As1 P1 Zn3 (Cmme, #67) was studied in MACE-MPA-0 (machine-learned potential), where its formation enthalpy equals 0.01 eV atom⁻¹.
Al2 As2 Ga1 N5 (R3m, #160) was studied in PET-OMAD-S (machine-learned potential), where its cell volume per atom equals 12.7 Å^3/atom.
Al1 B1 N1 P1 (P-6m2, #187) was studied in r2SCAN+D3(BJ), where its formation enthalpy equals -0.56 eV atom⁻¹.
ordered PtNiGe0.5Si1.5 (Pm, #6) was studied in AM05 (remark: doubtful: it includes the strain energy of another functional's geometry), where its formation enthalpy equals -0.61 eV atom⁻¹.
ordered Hg0.5Mg0.5S (P3m1, #156) was studied in DFT-LDA (remark: without LO-TO splitting), where its highest-frequency Γ mode without LO–TO splitting equals 340 1/cm.
Within DFT (PBE), Ni1 Pt1 Si4 Ti2 (Pm, #6) is found to have a cell volume per atom of 14.5 Å^3/atom.
CdZn4Se5 (I-4m2) (-3% biaxial strain in the (100) plane, other dimensions held) was studied in PBE+D3, where its harmonic mean of the directional hole effective masses equals 0.236 m₀, its E(ε) − E(0) equals 20.53 meV/atom and its average in-plane stress (tensile positive) equals -4.848 GPa.
SrSc2HfO6 (Imm2) was studied in DFT (PBEsol), where its computed band-gap energy equals 3.85 eV.
Within DFT-LDA, Pt1 S2 (P-3m1, #164) is found to have a cell volume per atom of 16.5 Å^3/atom. In the lab, it shows a volume of 18.26 Å³/atom (diffraction).
alpha-BeCl2 (Ibam, #72) ((001) plane strained biaxially by +3.6%) was studied in DFT-LDA, where its CBM effective mass equals 0.64 m₀.
monoclinic CoSb2 ((001) biaxial strain, ε_∥ = +3%, ε_⊥ = 0) was studied in DFT (PBEsol), where its nearest-neighbor distance averaged over all atoms equals 2.536 Å, its shortest center-to-vertex distance in the Co coordination polyhedron equals 2.508 Å and its largest Co–ligand distance in the first coordination shell equals 2.630 Å.
Pd2InAl3 (Fmm2) (-2% biaxial strain in the (100) plane) was studied in DFT (PBEsol), where its cell volume per atom equals 16.7 Å^3/atom.